Computed values

At the optB88-vdW level, lithium bismuth chloride (LiBiCl4) (space group #12) shows a Voigt–Reuss–Hill shear modulus of 11.38 GPa, a VRH Young's modulus of 29.41 GPa and a Poisson's ratio (Voigt–Reuss–Hill average) of 0.292.
At the r²SCAN level, zirconium tungsten carbide (ZrWC2) (space group #187) shows a wavenumber of the lowest-lying optical phonon at the Brillouin zone centre (negative if imaginary) of 136.8 1/cm.
At the r²SCAN level, ordered Al0.25In0.75N (space group #8) shows a shortest N–neighbor distance in the first coordination shell of 1.909 Å and a maximum first-shell N–neighbour separation r_max of 2.223 Å.
At the GLLB-SC level, ordered Ge2.5Si0.5N4 (space group #82) shows a computed minimum direct band gap of 3.835 eV.
According to non-SCC DFTB+LJ (tight binding), SiC7 (space group #215) (-1% (001) biaxial strain) has a computed bandgap energy of 6.03 eV.
At the r2SCAN+SOC level, tantalum niobium vanadium carbide (TaNb2VC3) (space group #160) (remark: doubtful: it includes the strain energy of another functional's geometry) shows a ΔEf of -0.66 eV/atom.
According to PBE, W2Nb3 intermetallic (space group #69) (+2% (001) biaxial strain) has a computed bandgap energy of 0.00 eV.
According to WC, sodium thioarsenate (space group #215) (remark: doubtful) has a reciprocal of the direction-averaged inverse hole effective mass of 4.356 m0.
According to r²SCAN, Ba2NdIn (space group Fm-3m) has a net spin moment of 1.20 μB per atom.
At the GFN1-xTB (tight binding) level, Ge4Si3C (space group #8) (-3.6% (001) biaxial strain) shows a DOS near EF (about ±0.2 eV) of 0.214 states/eV per atom, a strain energy Es of 22.17 meV atom⁻¹ and a ⟨σ∥⟩ (tension positive) of -4.670 GPa.
At the rev-vdW-DF2 level, gallium scandium oxide (GaScO3) (space group #8) (remark: doubtful) shows a reciprocal of the direction-averaged inverse hole effective mass of 2.152 m0.
According to PBEsol, Ge3C (space group #156) has a wavenumber of the lowest-lying optical phonon at the Brillouin zone centre (negative if imaginary) of 49.61 1/cm.
At the PBE level, L12-ordered Fe3Pt (remark: doubtful) shows an average vF of 3.010 10⁵ m/s.
At the LDA level, Pb2CGe (space group #187) (remark: doubtful: the k-mesh, or the interpolation on it, may be too coarse) shows a DOS near EF (about ±0.2 eV) of 0.840 states/eV per atom and an average vF of 4.767 10⁵ m/s.
According to PBE, alpha-MnTe (space group P63/mmc) (+2.4% biaxial strain in the (0001) plane, other dimensions held) (remark: doubtful: the gap is so narrow that the bands may be crossed or inverted) has a computed bandgap energy of 0.14 eV. Experimentally, MnTe (P63/mmc) has a band gap of 1.3 eV (roughly, an indirect gap, at liquid-helium temperature, on a bulk sample).
According to PBEsol, epsilon-cobalt monosilicide (-3% (001) biaxial strain) has a strain energy Es of 28.64 meV atom⁻¹ and a ⟨σ∥⟩ (tension positive) of -15.04 GPa.